Simulation summary

With r2SCAN meta-GGA, we obtain for Lu$_2$C$_3$N$_6$ [R$\bar{3}$c] a lattice constant a of 6.269 Å, a lattice constant c of 29.46 Å, a density of 4.671 g/cm³, a mean distance to the nearest neighbour of 1.413 Å, a shortest distance from N to its first shell of neighbours of 1.221 Å and a longest distance from N to its first shell of neighbours of 1.221 Å. Measurements on it find a = 6.267, c = 29.367 Å (293 K, diffraction).

Calculations on BeOsGe [I4mm] with DFT (PBEsol) yield a mean electron mass of 0.47 electron masses.

Calculations on LiInF$_4$ [Cmmm] with r2SCAN meta-GGA yield a calculated band gap of 5.22 eV.

With PET-MAD-S 1.6 (machine-learned potential), we obtain for PbCl$_2$F [I4/mmm] an energy of formation of -1.40 eV per atom.

Calculations on Y$_6$Ge$_3$Se$_2$S [C2/m] (ε$_{biax}$ = +1.5% in the (001) plane, all other strains zero) with r2SCAN meta-GGA (remark: without LO-TO splitting) yield a top optical phonon of 211 cm⁻¹.

With HISS+SOC, we obtain for tetradymite-type Hf2PTe2 [R-3m] a density of states within about 0.2 eV of the Fermi level of 0.258 states/eV per atom.

With GAM, we obtain for GaVO4 [I-4] an energy of formation of -1.89 eV per atom.

With rVV10, we obtain for SnMo$_2$S$_5$Se [Cm] (-1% equibiaxial strain in (001)) a volume of 21.0 Å³ per atom.